## KLiNb2O6 in R3
WC results
cell volume per atom: 12 Å^3/atom

## Pb3SiGe4 in P3m1, under uniaxial strain of -0.75% in the [1-100] direction
MACE-MPA-0 (machine-learned potential) results
cell volume per atom: 29 Å^3/atom

## B2 NiSi in Pm-3m
SCAN results
cell volume per atom: 11 Å^3/atom
measured: NiSi (Pnma): volume 12.15 Å³/atom (diffraction)

## spinel MgFe2O4
MACE-MPA-0 (machine-learned potential) results
remark: not the ground state
cell volume per atom: 11 Å^3/atom
measured: volume 10.43 Å³/atom (diffraction)

## LaYSc2O6 in P4/mmm
PBEsol results
cell volume per atom: 13 Å^3/atom

## AgAl in R-3m, +1.6% uniaxial strain along [0001]
PBE results
cell volume per atom: 17 Å^3/atom

## Ir2Pd in I4/mmm
SCAN results
cell volume per atom: 14 Å^3/atom

## AlSbO4 in P3121, biaxial ε∥ = -3%, (0001) plane
PBE results
cell volume per atom: 16 Å^3/atom

## dhcp Au
PBEsol results
cell volume per atom: 17 Å^3/atom
measured: Au (Fm-3m): volume 16.96 Å³/atom (diffraction)

## ordered Si0.5Ge0.25Sn0.25 in Pmm2, under uniaxial strain of +3% in the [001] direction
PBEsol results
cell volume per atom: 24 Å^3/atom

## ordered Ge0.25Si0.75O2 in C2/m, biaxial ε∥ = +1%, (010) plane
PBE results
cell volume per atom: 9 Å^3/atom

## TiV4Si3 in I4/mcm
LDA results
cell volume per atom: 13 Å^3/atom

## rutile HfO2 in P42/mnm, -2% uniaxial strain along [100]
PBEsol results
cell volume per atom: 12 Å^3/atom
measured: unstrained HfO2 (P21/c): volume 11.53 Å³/atom (diffraction)

## ordered Ga0.75Al0.25Sb in P-4m2
LDA results
cell volume per atom: 28 Å^3/atom

## TaCoNiSi2 in I-4m2
SevenNet-0 (machine-learned potential) results
remark: doubtful: it relaxed to a cell whose proportions differ from the given one's by over 8%
cell volume per atom: 13 Å^3/atom

## RuCoNiSi6 in I4mm, at 3 GPa
SevenNet-0 (machine-learned potential) results
cell volume per atom: 14 Å^3/atom